Calculated properties

- ordered Sn0.3125Ge0.0625Si0.625 (space group P2), (100) in-plane biaxial strain of -1%: hybrid DFT (HSE06) calculated band gap 0.53 eV
- TiTaNb5N7 (titanium tantalum niobium nitride) (space group I4mm), at 2 GPa: DFT (PBE) change in volume -0.652 %
- Zr-Ag-Ga compound Zr6AgGa2 (space group P-62m), at the lattice parameters of Zr6CoGa2: r²SCAN+rVV10 density of states within about 0.2 eV of the Fermi level 0.907 states/eV per atom
- Fe3C (space group Cmcm), at 6 GPa: DFT (PBE) volume 9.1 Å³/atom; vs lab value: Fe3C (Pnma) at ambient pressure: volume 9.69 Å³/atom (280 K, diffraction)
- double perovskite Cs2AgAsCl6 (space group Fm-3m): DFT (PBE) elastic constant C44 10.54 GPa, Poisson's ratio (Hill average) 0.338, longitudinal speed of sound in a polycrystal 3.184 km/s, transverse speed of sound in a polycrystal 1.577 km/s, elastic Debye temperature 170.6 K
- α-ZrNI (space group Pmmn): rVV10 calculated smallest direct gap 1.285 eV
- ZnO (space group F-43m): DFT (LDA) volume 11.2 Å³/atom; vs lab value: ZnO (P63mc): volume 11.90 Å³/atom (293 K, diffraction)
- AlBN2 (space group Amm2): DFT (LDA) calculated smallest direct gap 2.741 eV